Calculated properties

In4GaAs3Sb2 in R3m by GGA-PBEsol (remark: without LO-TO splitting) => highest Γ-point phonon frequency 217 cm-1
NaK2P in Fm-3m by GGA-PBEsol (remark: without LO-TO splitting) => highest Γ-point phonon frequency 161 cm-1
27R-SiC, +1.6% equibiaxial strain in (0001) by GGA-PBEsol (remark: without LO-TO splitting) => highest Γ-point phonon frequency 925 cm-1 [observed: unstrained SiC (3-layer polytype, F-43m): highest zone-centre phonon 795 cm⁻¹ (Raman)]
AsTe2 in C2/m, under +3% shear between [001] and [010] by GGA-PBEsol (remark: without LO-TO splitting) => highest Γ-point phonon frequency 192 cm-1